Simulation summary

Bi2O2Se (space group No. 139) by r2SCAN+rVV10 => VB-edge O(p) orbital fraction 13 %
LiBaI3 (space group P21/m) by DFT (r2SCAN) => magnetic moment 0.00 μ_B/atom
Na2CdO2 (space group P42/nmc) by hybrid DFT (HSE06) => calculated minimum direct band gap 2.04 eV
CsCl-type InTe by DFT (r2SCAN) => volumetric mass density 7.01 g/cm^3, energy of cohesion 2.44 eV/atom, DOS(EF) 0.59 per eV per atom; vs experimental value: InTe (tetragonal, I4/mcm): density 6.29 g/cm³
CuNpRbS3 (space group No. 63) by DFT (r2SCAN) => average volume per atom 25.0 Å³/atom; vs experimental value: volume 24.26 Å³/atom (100 K, diffraction)
Cs3NaTe (space group Pnma) by DFT (PBE) => formation enthalpy -0.56 eV/atom
HgNO3 (space group P-1) by r2SCAN+rVV10 => average volume per atom 15.3 Å³/atom; vs experimental value: HgNO3 (P21): volume 15.12 Å³/atom (diffraction)
tetragonal double perovskite Sr2CdWO6 (space group I4/m) by DFT (r2SCAN) => average volume per atom 13.6 Å³/atom
BeCr2O7 (space group No. 82) by r2SCAN+U => average volume per atom 21.9 Å³/atom
CuNiO2 (space group C2/m), transition: Néel by r2SCAN linear response => θCW (linear response) -241 K
Cs2PdI4Cl2 (space group I4/mmm) by DFT (r2SCAN) => average volume per atom 39.3 Å³/atom
K2NiFeO4 (space group I-4), start: HSE06 by DFT (HSE06) => HSE06 starting-point band gap for G0W0 3.04 eV
Se3SrZr (space group No. 62) by r2SCAN+rVV10 => volumetric mass density 5.36 g/cm^3, energy above the convex hull of competing phases 0 meV/atom, energy of cohesion 5.10 eV/atom
LiNaS (space group No. 62) by r2SCAN+rVV10 => calculated VBM–CBM gap 4.05 eV
Ho2Cr2C3 (space group C2/m) by DFT (PBE) => bulk modulus B0 161 GPa
Al3Au2Sr (space group No. 191) by DFT (PBE) => magnetic moment 0.00 μ_B/atom
LaBe2H7 (space group P21) by hybrid DFT (HSE06) => calculated VBM–CBM gap 4.74 eV
AlHfPd (space group No. 190) by DFT (r2SCAN) => calculated VBM–CBM gap 0.00 eV
Na2SiS3 (space group Cmc21) by DFT (r2SCAN) => volumetric mass density 1.97 g/cm^3, energy above the convex hull of competing phases 32 meV/atom, energy of cohesion 3.78 eV/atom
brannerite-type CuO6V2 (space group No. 12) by r2SCAN+U+rVV10 => formation enthalpy -1.98 eV/atom
La2Cd3As4 (space group P3m1) by DFT (r2SCAN) => average volume per atom 27.2 Å³/atom
Cs2GeMgSn3 (space group No. 160) by DFT (r2SCAN) => average volume per atom 39.2 Å³/atom
AlGaGd (space group No. 194) by DFT (PBE) => largest atomic magnetic moment 7.04 Bohr magnetons, saturation magnetic polarisation Js 0.00 T, magnitude of the spin polarisation of the Fermi-level density of states 0.0 %, min(E_non-FM) − EFM -7 meV per magnetic atom
MgMo2Ge2 (space group P4/mbm) by a learned potential, on a structure that the potential relaxed and DFT didn't => MLIP-relaxed volume (no DFT relaxation) 15.50 Å³/atom, energy of formation ΔEf from a machine-learned interatomic potential at the geometry optimized with that potential rather than DFT -0.061 eV/atom, MLIP energy above competing phases (MLIP-relaxed structure, no DFT relaxation) 158 meV/atom
Ba2S3Zn (space group No. 36) by hybrid DFT (HSE06) => calculated VBM–CBM gap 2.86 eV; vs experimental value: Ba2S3Zn (Pnma): band gap 3.18 eV (powder, optical absorption spectrum)
CoPO4 (space group Pnma) by r2SCAN+U => magnetic moment 0.00 μ_B/atom
SrAl2O(BO3)2 (space group R32) by r2SCAN+rVV10 => magnetic moment 0.00 μ_B/atom
HfMoO7Se (space group No. 143) by DFT (r2SCAN) => volumetric mass density 4.25 g/cm^3, energy above the convex hull of competing phases 24 meV/atom, energy of cohesion 5.63 eV/atom
CdClF (space group No. 74) by AFQMC on cohesion (against r2SCAN) => ΔE_coh (AFQMC − DFT) 0.00 eV/atom
K2PdTe2 (space group No. 71) by DFT (r2SCAN) => calculated VBM–CBM gap 0.66 eV
LaP2Ru2 (space group No. 139) by DFT (r2SCAN) => bulk modulus B0 126 GPa; vs experimental value: bulk modulus 105 GPa (ThCr2Si2-type tetragonal (uncollapsed), single crystal, high-pressure single-crystal x-ray diffraction)
O9Rb2Ti4 (space group No. 12) by r2SCAN+rVV10 => average volume per atom 13.7 Å³/atom